* Sc4Ag2LiAl (R-3m): DFT-PBEsol atomic volume 19.5 Å^3/atom
* GeIn2S4 (C2/m, monoclinic): r2SCAN0 calculated lowest direct bandgap 2.526 eV
* CrPS2 (C2/m, monoclinic): DFT-PBEsol (remark: doubtful: it relaxed to a cell whose proportions differ from the given one's by over 8%) atomic volume 17.3 Å^3/atom
* Ag5Ni3 (P2/m, monoclinic): DFT-PBEsol formation energy 0.17 eV/atom
* Mn2Co4AlGe (R-3m, rhombohedral): optPBE-vdW magnetization M 1.13 Bohr magnetons per atom
* Ag2Te3 (Fdd2, orthorhombic): DFT-PBEsol density of states within about 0.2 eV of the Fermi energy 0.118 states/eV per atom, GH 9.17 GPa, VRH-averaged elastic modulus E 25.50 GPa, Voigt-Reuss-Hill Poisson ratio ν_VRH 0.391, polycrystalline longitudinal sound velocity 2.719 km/s, transverse sound velocity vt of the polycrystalline aggregate 1.152 km/s
* GeSn2Se2Te (Fmm2): PET-OMat-S (machine-learned potential) atomic volume 27.9 Å^3/atom
* Hf2ZrPd4Ge2Si2 (Immm, orthorhombic): DFT-r2SCAN density of states within about 0.4 eV of the Fermi energy 0.297 states/eV per atom
* Ga2TaSbO8 (Cmmm, orthorhombic): DFT-PBEsol atomic volume 10.9 Å^3/atom
* CoAu3 (Pm-3m): DFT-PBEsol (remark: not the ground state) formation energy 0.25 eV/atom
* delta-gallium selenide (P63mc, hexagonal), -1.2% [1-100] uniaxial strain: rev-vdW-DF2 atomic volume 24.8 Å^3/atom; vs experiment: unstrained GaSe (P63mc): volume 24.41 Å³/atom (diffraction)
* Sr3SnSe (Pm-3m): vdW-DF2 GH 14.74 GPa, VRH-averaged elastic modulus E 37.13 GPa, C11 67.17 GPa, C12 5.01 GPa, C44 8.48 GPa, Voigt-Reuss-Hill Poisson ratio ν_VRH 0.260